Simulation summary

r2SCAN+U+rVV10 run on thallium cobalt trichloride (Pm3̄m, no. 221) finished: largest atomic moment = 2.63 μB, magnetisation = 0.00 T, lead of parallel spins over the best other order = -77 meV per magnetic atom
hybrid DFT (HSE06) run on lanthanum gold telluride (LaAuTe) (Pnma, no. 62) finished: calculated least direct gap = 0.18 eV
DFT (r2SCAN) run on Gd₄Ag₉In₃ intermetallic (I4/mmm, no. 139) finished: energy of formation = -0.32 eV/atom
DFT (r2SCAN) run on RaSrLuTaO₆ (R3, no. 146) finished: net moment = 0.00 μB/atom
a learned potential, on a structure that the potential relaxed and DFT didn't run on BaAl2B2O7 (Pmn21) finished: volume by a learned potential, on a structure that it relaxed and DFT didn't = 10.84 Å³ per atom, formation energy by a learned potential, on a structure that it relaxed and DFT didn't = -3.205 eV per atom, energy above rivals by a learned potential, on a structure that it relaxed and DFT didn't = 24 meV per atom
r2SCAN+rVV10 with independent particles and HSE06's gap run on calcium aluminum antimonide (Ca₃AlSb₃) (Cmce, no. 64), gap: HSE06, wavelength: 589, thickness: 500 finished: spread of the onset of absorption between polarisations = 0.20 eV, absorption coefficient at 589 nm = 12.92 per μm, limiting solar efficiency of a film 500 nm thick = 18.9 %, electronic permittivity by independent particles = 9.97
DFT-PBE run on stannous sulfate (C222₁, no. 20) finished: volume = 16.5 Å³/atom; vs observed: SnSO4 (Pnma): volume = 13.87 Å³/atom (diffraction)
r2SCAN+U run on lanthanum magnesium vanadium oxide (La₂MgVO₆) (P2₁/c, no. 14) finished: net moment = 0.10 μB/atom
hybrid DFT (HSE06) run on dinitrogen trioxide (P2₁2₁2₁, no. 19) finished: calculated least direct gap = 2.68 eV
DFT (r2SCAN) run on NiCo₂O₂(BO₃) (P2/m, no. 10) finished: calculated least direct gap = 0.48 eV
DFT (r2SCAN) run on MgMnZn4 (F-43m) finished: energy of formation = -0.12 eV/atom
hybrid DFT (HSE06) run on RbSn₂IF₄ (Amm2, no. 38) finished: energy of formation = -2.12 eV/atom
DFT-PBE run on Co3Sn2S2 (R-3m) finished: density = 7.19 g/cm³, energy above competing phases = -25 meV/atom, cohesive energy = 4.27 eV/atom, states at Fermi level = 0.32 per eV per atom; vs observed: density = 7.23 g/cm³ (rhombohedral, calculated from lattice parameters)
DFT-PBE run on NiTeSe (P3m1) finished: volume = 20.7 Å³/atom
DFT (r2SCAN) run on sodium lanthanum copper telluride (NaLa₂CuTe₆) (P4/nmm, no. 129) finished: volume = 29.7 Å³/atom
DFT (r2SCAN) run on hafnium nickel beryllium boride (HfNiBeB₃) (Amm2, no. 38) finished: shear modulus = 147 GPa, Young's modulus = 360 GPa
DFT (r2SCAN) run on scandium tungsten nitride (ScW₈N) (P4/nmm, no. 129) finished: density = 16.84 g/cm³, energy above competing phases = 85 meV/atom, cohesive energy = 7.61 eV/atom, states at Fermi level = 0.39 per eV per atom
r2SCANh run on lutetium borate (Cmc2₁, no. 36) finished: volume = 9.9 Å³/atom; vs observed: LuBO3 (R-3c): volume = 11.31 Å³/atom (diffraction)
DFT (r2SCAN) run on vanadium chromium silicide (V₂CrSi) (Ama2, no. 40) finished: density = 6.19 g/cm³, energy above competing phases = -2 meV/atom, cohesive energy = 4.81 eV/atom, states at Fermi level = 0.46 per eV per atom
DFT (r2SCAN) run on Ca₅Sn₃ intermetallic (P6₃/mcm, no. 193) finished: volume = 32.3 Å³/atom
DFT (r2SCAN) run on Na7Ge2SbO10 (C2/m) finished: net moment = 0.00 μB/atom
hybrid DFT (HSE06) run on Pb₂CdO₂Cl₂ (C2/m, no. 12) finished: net moment = 0.00 μB/atom
DFT (r2SCAN) run on La5Cr3Tc3O18 (P1) finished: largest atomic moment = 2.28 μB, magnetisation = 0.00 T, lead of parallel spins over the best other order = -155 meV per magnetic atom
PBEsol+DMFT at 600 K run on A-site-ordered BaYMn₂O₆ (C2/m, no. 12) finished: magnetic ions' share of the states at the poorer edge of the gap by DMFT, taken as 0 if there is no gap or a wide band sets it = 0.0 %, mean lasting moment of the Mn atoms by DMFT = 3.4 μB
r2SCAN+U run on KNiO2 (I-42d) finished: density = 3.63 g/cm³, energy above competing phases = 52 meV/atom
DFT-PBEsol run on PaPtGa intermetallic (P6̄2m, no. 189) finished: net moment = 0.13 μB/atom
r2SCAN+rVV10 run on Ag2Te4IBr (C2) finished: energy of formation = -0.14 eV/atom
DFT (r2SCAN) run on Mn2Cr3S6 (C2/m) finished: largest atomic moment = 4.25 μB, magnetisation = 1.19 T, size of the spin polarisation at Fermi level = 65 %, lead of parallel spins over the best other order = 7 meV per magnetic atom
r2SCAN+U fit to orders run on silver nickel fluoride (AgNiF₃) (R3̄c, no. 167) finished: magnon bandwidth by the fit to orders = 51 meV, Curie-Weiss temperature by the fit to orders = -208 K, magnon speed by the fit to orders = 17.8 km/s, mean-field Néel temperature by the fit to orders = 199 K
DFT (r2SCAN) run on molybdenum gallium boride (MoGaB) (Pmma, no. 51) finished: density = 7.54 g/cm³, energy above competing phases = 149 meV/atom, cohesive energy = 5.10 eV/atom, states at Fermi level = 0.47 per eV per atom
DFT (r2SCAN) run on UON (P42/mmc) finished: volume = 12.6 Å³/atom
DFT (r2SCAN) run on TlAtF₆ (P3m1, no. 156) finished: net moment = 0.00 μB/atom